Simulation summary

tetragonal HfTi2N3 [I4/mmm, tetragonal] by PET-OMAD-S (machine-learned potential) → volume 10.1 Å3/atom
monoclinic CuAg2TeS3Cl [Cm, monoclinic] by PBE → volume 23.9 Å3/atom
tetragonal LiInO2, (110) surface, 7.7 Å thick by r2SCAN → VBM depth below vacuum 5.40 eV
cubic Hf3NbN4 [Pm-3m, cubic], Zr_Hf center, site fraction 1/12 by PET-MAD-S 1.6 (machine-learned potential) → substitutional energy -0.12 eV
Pt3S2Se4 [P-3m1], In substituting for Pt (next to 6 Se), 1 in 12 by PBE+D3(BJ) → density of electronic states g(E) within roughly 0.4 eV on either side of the Fermi level 0.199 states/eV per atom
orthorhombic Ta2VNbO10 [Amm2, orthorhombic] by PBE → mean separation ⟨d⟩ between vanadium and its 5 closest neighbors 1.833 Å
tetragonal CoNiIn2 [P4/mmm, tetragonal], Al_Ni center, 25% Al doping by LDA → lattice constant a 3.159 Å, unit-cell edge length c 5.971 Å, doped-site bond distance d_avg, averaged over the 8 nearest neighbours 2.759 Å, relative change in volume per atom 4.211 %
beta-Ga2O3 [C2/m], (100) surface, 17.9 Å film by LDA → E_vac − E_CBM 5.24 eV [experiment: electron affinity 4 eV (single crystal, (100) face, photoemission spectroscopy)]
monoclinic GaB2N2As [Cm, monoclinic], (010) surface, 6.0 Å thick by PET-MAD-S 1.6+D3(BJ) (machine-learned potential) (remark: doubtful: the cells may differ in a second way, such as a distortion that only some of them made, so their differences needn't come from the stated change) → surface energy γ -0.20 J m⁻²
NbMo3C2N2 [P3m1], P substituting for C (next to 6 Mo), 1 in 8 by PET-OMAD-S (machine-learned potential) → substitutional energy 0.13 eV
Cd5ZnSeTe5 [P3m1], Sb substituting for Te (site 4 of 5), 1 in 15 by PBEsol (remark: doubtful: the moment doesn't fit the electron count, so bands are partly filled on this k-mesh) → total spin moment per cell 0.520 μB, largest atomic spin magnetic moment 0.076 μB
MgSn5O6 [Pmm2] by rVV10 → bulk modulus K 34 GPa